[HSE06] Bi12RhTa2IO28 (#1): average volume per atom = 14.9 A^3/atom
[r2SCAN] LaAlWO6 (#163): modulus of rigidity = 60 GPa, Young's modulus = 159 GPa
[r2SCAN+U] MgTi2O4 (#88): formation enthalpy = -3.13 eV per atom
[PBEsol] Ca3Ga2Ge3O12 (calcium gallium germanium garnet) (#230): crystal density = 4.84 g/cm^3, decomposition energy (negative if stable) = -40 meV per atom
[r2SCAN+rVV10] CuMgBeInTe4 (#82): theoretical bandgap = 1.33 eV
[r2SCAN] InTi4N3 (#194), neutral In vacancy (VIn), indium-rich environment: E_form = 1.89 eV
[r2SCAN+U, at the ground state's structure] Sr3(BO3)2 (R-3c): predicted Ce³⁺ 5d level position below the host CBM = 1.04 eV
[r2SCAN+rVV10] Cd2SnGeAs4 (#82): formation enthalpy = -0.15 eV per atom
[r2SCAN+rVV10] NaMoAs (#11): crystal density = 5.22 g/cm^3, decomposition energy (negative if stable) = 34 meV per atom, E_coh per atom = 3.77 eV per atom, electronic DOS g(EF) = 0.41 per eV per atom
[r2SCAN] wolframite-type nickel(II) tungstate: net magnetic moment μ = 0.00 Bohr magnetons per atom
[r2SCAN] Zr16N17 (#2): net magnetic moment μ = 0.00 Bohr magnetons per atom
[r2SCAN] La3Fe2Sb6 (#11): maximum local magnetic moment = 2.84 μ_B, μ_0M_s = 0.00 T, abs((N_↑ − N_↓)/(N_↑ + N_↓)) at EF = 0.00 %, min(E_non-FM) − EFM = -141 meV per magnetic atom
[r2SCAN+U] GeMo2O5(20-1) surface (#15): γ_surf = 1.28 J/m^2
[r2SCAN] RhZr7Sn15WO48 (P1): net magnetic moment μ = 0.04 Bohr magnetons per atom
[r2SCAN] Ga36AsN35 (#6): bulk modulus = 189 GPa
[r2SCAN] Cu3In5Sb2S6 (#217): formation enthalpy = -0.47 eV per atom
[r2SCAN] HfO2 (hafnium dioxide) (#61): average volume per atom = 13.1 A^3/atom; vs measured: volume = 11.04 Å³/atom (diffraction)
[HSE06] X1-gadolinium oxyorthosilicate: theoretical min. direct gap = 6.60 eV; vs measured: band gap = 5.95 eV (monoclinic, single crystal)
[r2SCAN+rVV10] Sr3CuSbTe2 (P63/mmc): average volume per atom = 31.9 A^3/atom
[r2SCAN+rVV10] V2Mo2O11 (#12): net magnetic moment μ = 0.00 Bohr magnetons per atom
[r2SCAN+rVV10] PdRuSi2Te2 (#14): average volume per atom = 19.6 A^3/atom
[r2SCAN+rVV10] TlInTeO6(100) surface (#65): electron work function = 7.58 eV
[r2SCAN] K2Ir3Ge3 (Cmcm): average volume per atom = 22.8 A^3/atom
[r2SCAN] HgZn2BeTe4 (#111): theoretical min. direct gap = 1.22 eV
[r2SCAN] Ni3Ge2Si (#14): formation enthalpy = -0.32 eV per atom
[r2SCAN] Ca5Au2Sb (#140), neutral Ca vacancy (VCa): M_tot(with vacancy) − M_tot(pristine) = -0.34 μ_B
[r2SCAN] La5Al3Ti3O18 (#2): theoretical bandgap = 3.14 eV
[r2SCAN] CsCuHfSe3(130) surface (#63): γ_surf = 0.34 J/m^2
[r2SCAN] SrTaOF5 (Pmmn): electronic contribution to the dielectric constant from r2SCAN = 2.85
[r2SCAN+rVV10] LaDyO2Cl2 (Pmma): average volume per atom = 18.0 A^3/atom
[r2SCAN] Sr3VO4(AsO4) (#146): crystal density = 4.71 g/cm^3, decomposition energy (negative if stable) = -1 meV per atom, E_coh per atom = 5.57 eV per atom
[r2SCAN] AgFeSe2 (Ibam): average volume per atom = 23.5 A^3/atom